First-principles data

Ta4Mo3 (R-3m) / MACE-MPA-0 (machine-learned potential) (remark: without LO-TO splitting) / highest Γ-point phonon frequency 210 cm^-1
K2AgI2Br (Immm), on the lattice of K2NaI2Br / r2SCAN (remark: without LO-TO splitting) / highest Γ-point phonon frequency 128 cm^-1
CsRbLiRhBr6 (P3m1), +3% biaxial strain in the (11-20) plane, other dimensions held / r2SCAN (remark: without LO-TO splitting) / highest Γ-point phonon frequency 265 cm^-1
Y3AsTe2 (P-3m1), +1.5% biaxial strain in the (0001) plane / PET-OMat-S (machine-learned potential) (remark: without LO-TO splitting) / highest Γ-point phonon frequency 196 cm^-1
W8Pd (I4/mmm) / PET-MAD-S 1.6 (machine-learned potential) (remark: without LO-TO splitting) / highest Γ-point phonon frequency 210 cm^-1
B1 CdO, -2.25% biaxial strain in the (110) plane, other dimensions held / HSE06 (remark: without LO-TO splitting) / highest Γ-point phonon frequency 310 cm^-1 [experiment: unstrained CdO (rocksalt, Fm-3m): highest zone-centre phonon = 262 cm⁻¹ (infrared measurements)]
ZrSn2S2Se4 (P3m1), -1.2% uniaxial strain along [0001] / rVV10 (remark: without LO-TO splitting) / highest Γ-point phonon frequency 294 cm^-1
Li2InGaSe4 (I-4), +2% uniaxial strain along [001] / r2SCAN (remark: without LO-TO splitting) / highest Γ-point phonon frequency 354 cm^-1
Y4RuCo (I422), on the lattice of Sc4RuCo / HSE06 (remark: without LO-TO splitting) / highest Γ-point phonon frequency 247 cm^-1
Cd2Ge2AsP3 (C2) / PET-MAD-S 1.6 (machine-learned potential) (remark: without LO-TO splitting) / highest Γ-point phonon frequency 365 cm^-1
Ir2Al2Ge (P-3m1) / HISS (remark: without LO-TO splitting) / highest Γ-point phonon frequency 372 cm^-1
zincblende ZnS (F-43m), +2.25% shear strain between [110] and [001] / BLYP+D3(BJ) (remark: without LO-TO splitting) / highest Γ-point phonon frequency 280 cm^-1 [experiment: unstrained ZnS (F-43m): highest zone-centre phonon = 277 cm⁻¹ (Raman scattering at room temperature)]
F (P2_1/c) / LDA (remark: without LO-TO splitting) / highest Γ-point phonon frequency 938 cm^-1
IrSF (P3m1) / HSE06+D3 (remark: without LO-TO splitting) / highest Γ-point phonon frequency 471 cm^-1
Zn2SSe (I-42d), +1% biaxial strain in the (110) plane, other dimensions held / r2SCAN (remark: without LO-TO splitting) / highest Γ-point phonon frequency 302 cm^-1
Sr2SnO4 (Cmce), -3% biaxial strain in the (100) plane, other dimensions held / rigid-ion Morse (force field) (remark: doubtful; without LO-TO splitting) / highest Γ-point phonon frequency 834 cm^-1
NbCo4Al5 (P4/mmm) / PBEsol (remark: without LO-TO splitting) / highest Γ-point phonon frequency 411 cm^-1
TiSeTe (P-3m1) / rVV10 (remark: without LO-TO splitting) / highest Γ-point phonon frequency 277 cm^-1
Sn2Ge2STe3 (R3m), -1.5% biaxial strain in the (0001) plane / r2SCAN (remark: without LO-TO splitting) / highest Γ-point phonon frequency 220 cm^-1
MgHg5Se4Te2 (P3m1), +1% biaxial strain in the (0001) plane / r2SCAN (remark: without LO-TO splitting) / highest Γ-point phonon frequency 240 cm^-1
WSi3C4 (Amm2), -1.5% biaxial strain in the (001) plane / r2SCAN (remark: without LO-TO splitting) / highest Γ-point phonon frequency 862 cm^-1
PdAuIn (Imma), on the lattice of NiAuIn / PBEsol (remark: without LO-TO splitting) / highest Γ-point phonon frequency 297 cm^-1
SbSBr (C2/m), at 2 GPa / rVV10 (remark: without LO-TO splitting) / highest Γ-point phonon frequency 297 cm^-1
Sc4S (R-3m) / MACE-MPA-0 (machine-learned potential) (remark: without LO-TO splitting) / highest Γ-point phonon frequency 322 cm^-1
MgZn7S7Se (P3m1) / PBEsol (remark: without LO-TO splitting) / highest Γ-point phonon frequency 396 cm^-1
ScZrAl (I4mm) / HSE12 (remark: without LO-TO splitting) / highest Γ-point phonon frequency 284 cm^-1
HfTi2GaB (P4/mmm) / PBEsol (remark: without LO-TO splitting) / highest Γ-point phonon frequency 709 cm^-1
Ti2Sn3S4Se6 (P3m1), on the lattice of Hf2Sn3S4Se6 / PET-OMat-S+D3(BJ) (machine-learned potential) (remark: without LO-TO splitting) / highest Γ-point phonon frequency 325 cm^-1
CsRbKSb (F-43m) / PBEsol (remark: without LO-TO splitting) / highest Γ-point phonon frequency 101 cm^-1
Pt5InGa (P4/mmm) / PBEsol (remark: without LO-TO splitting) / highest Γ-point phonon frequency 248 cm^-1
ZrSn2Se4Te2 (P3m1), +1.5% biaxial strain in the (0001) plane, other dimensions held / rVV10 (remark: without LO-TO splitting) / highest Γ-point phonon frequency 215 cm^-1
Ga2Al3P3As2 (R3m) / SevenNet-l3i5 (machine-learned potential) (remark: without LO-TO splitting) / highest Γ-point phonon frequency 405 cm^-1